{"formula": "hafnium silicate", "sg": "Cmmm, #65", "experiment": "HfSiO4 (I41/amd): volume 10.73 Å³/atom (diffraction)", "xc": "DFT-PBE", "volume per atom [Å³ per atom]": 10.3}
{"formula": "Na4H3F", "sg": "Pm-3m, #221", "case": "-0.5% [110] uniaxial strain", "xc": "rev-vdW-DF2", "volume per atom [Å³ per atom]": 13.6}
{"formula": "Ba2ZrTiO6", "sg": "Amm2, #38", "case": "biaxially strained by -2% in the (100) plane", "xc": "DFT-PBE", "strain energy Es [meV/atom]": 8.133, "average in-plane stress (tensile positive) [GPa]": -4.801}
{"formula": "Pb6S3SeTe2", "sg": "C2/m, #12", "case": "-1.6% [100] uniaxial strain", "xc": "DFT-PBE", "strain energy Es [meV/atom]": 1.108, "uniaxial stress (tension positive) [GPa]": -0.724}
{"formula": "lead sulfide", "case": "nanosheet", "xc": "PBE+SOC", "directionally averaged hole effective mass (harmonic mean) [m₀]": 0.174}
{"formula": "Ge2STe", "sg": "Cm, #8", "case": "+2.4% strain along the [100] axis, no transverse cell relaxation", "xc": "DFT-PBE", "strain energy Es [meV/atom]": 1.546, "uniaxial stress (tension positive) [GPa]": 0.794}
{"formula": "Si2GeSn", "sg": "P3m1", "case": "at 1 GPa", "xc": "MACE-MPA-0 (machine-learned potential)", "remark": "without LO-TO splitting", "highest-frequency Γ mode without LO–TO splitting [1/cm]": 403}
{"formula": "ZrHf2NbN4", "sg": "Cmmm, #65", "xc": "DFT (LDA)", "calculated energy band gap [eV]": 0.00}
{"formula": "Ga4PAs2Sb", "sg": "Pmm2", "xc": "GFN1-xTB (tight binding)", "bulk elastic modulus [GPa]": 59}
{"formula": "niobium pentoxide", "sg": "Pbam, #55", "case": "+1% strain along the [010] axis, no transverse cell relaxation", "experiment": "Nb2O5 (α): electron mass 4 m_e (oxygen-deficient, n-type, Seebeck effect)", "xc": "DFT-PBEsol", "remark": "doubtful: two programs disagree under PBEsol", "electron effective mass [m₀]": 1.01}
{"formula": "Fe2GaB2", "sg": "Cmmm, #65", "xc": "MACE-MPA-0 (machine-learned potential)", "volume per atom [Å³ per atom]": 9.0}
{"formula": "Ga2AlN3", "sg": "P3m1", "case": "P3m1 order with 33% unlike pairs", "experiment": "Ga2AlN3 (alloy, P63mc): band gap 4.09 eV (film, photoluminescence peak)", "xc": "DFT-PBE", "calculated lowest direct band-gap energy E_dir [eV]": 2.459}